Computed values

Within HSE06 hybrid DFT, CdTe2 (space group Pa-3) is found to have a calculated band gap of 1.06 eV. Experiment gives CdTe2 (Pa-3) a band gap of 1.08 eV (film, indirect gap).
Ta2Nb2V7Ge (space group P-3m1) was studied in r2SCAN meta-GGA, where its calculated band gap equals 0.00 eV.
Within r2SCAN meta-GGA, CdAg2Ac (space group No. 225) is found to have a calculated band gap of 0.00 eV.
Within HSE06 hybrid DFT, Si3As4O12 (space group No. 5) is found to have a calculated band gap of 4.89 eV.
Within HSE06 hybrid DFT, BeCrNdB3 (space group No. 65) (remark: 4f levels left out) is found to have a calculated band gap of 0.00 eV.
Within HSE06 hybrid DFT, MgAl2GeAs4 (space group I-4) is found to have a calculated band gap of 1.29 eV.
Mn2DySr3O8 (space group No. 38) was studied in r2SCAN meta-GGA (remark: 4f levels left out), where its calculated band gap equals 0.00 eV.
Within HSE06 hybrid DFT, NbMg6O8 (space group No. 65) is found to have a calculated band gap of 1.17 eV.
Within TASK, ilmenite-type SnTiO3 (space group No. 148) is found to have a calculated band gap of 1.70 eV. Experiment gives it a band gap of 1.82 eV (powder, diffuse reflectance).
LiGaTi2O6 (space group C2/m) was studied in DFT (PBEsol), where its calculated band gap equals 2.65 eV.
Within HSE06 hybrid DFT, PbBi4Mg2Ti3O15 (space group R3c) is found to have a calculated band gap of 4.11 eV.
Mg3SbAs (space group No. 156) was studied in HSE06 hybrid DFT, where its calculated band gap equals 1.04 eV.